Crystal & Space group & Case & Functional & Remark & Result & observed \\
\hline
Y2ZnIn & P4/mmm & - & r²SCAN & - & DOS near E_F (about ±0.2 eV) 0.643 states/eV per atom; average band velocity magnitude at E_F 3.809 10⁵ m/s & - \\
Nb5Ir7 & Pmm2 & under 8 GPa & GGA-PBEsol & doubtful: the average over energy may be far from the value at the Fermi level itself, and can even change the other way & DOS near E_F (about ±0.4 eV) 0.785 states/eV per atom & - \\
W2MoSe6 & P-6m2 & under biaxial strain of -0.75% in the (0001) plane & r2SCAN+D3(BJ) & - & orientationally averaged effective hole mass (harmonic average) 0.957 m_e; E(ε) − E(0) 1.827 meV atom⁻¹; average in-plane stress (tensile positive) -1.774 GPa & - \\
Cu3Sn & I4/mmm & - & AM05 & - & V/N 13.9 Å^3/atom & Cu3Sn (Cmcm): volume 14.29 Å³/atom (293 K, diffraction) \\
Ca2NiAu3Ga4 & P-4m2 & under biaxial strain of +3.6% in the (100) plane & TASK & doubtful & DOS near E_F (about ±0.2 eV) 0.438 states/eV per atom & - \\
CaZnOTe & P6_3mc & - & GGA-PBEsol & - & V/N 20.9 Å^3/atom & - \\
Nb12O29 & C2/m & +1.6% biaxial strain in the (100) plane & r²SCAN & - & calculated bandgap energy 0.00 eV & - \\
SrCu3InTe4 & Ama2 & - & revTPSS & - & calculated bandgap energy 0.80 eV & - \\
Pb4SSe2Te & Cmme & - & HSE & - & photon energy at which the absorption coefficient reaches 10 μm⁻¹ 1.788 eV; reflectance (589 nm) 51.10 %; optical constant n at 589 nm 5.686; optical constant n at 193 nm 0.793; imaginary refractive index (193 nm) 1.418 & - \\
C3H6CrN2O6 & P2_1/m & - & MS1 & doubtful: it includes the strain energy of another functional's geometry & formation energy from the elements -0.45 eV/atom & - \\
Mo4AlGeC2 & P-6m2 & - & HSE & - & V/N 13.1 Å^3/atom & - \\
C2H8ClN & C2/m & - & HSE06+D3 & - & calculated direct band gap 7.021 eV; orientationally averaged effective hole mass (harmonic average) 2.058 m_e & - \\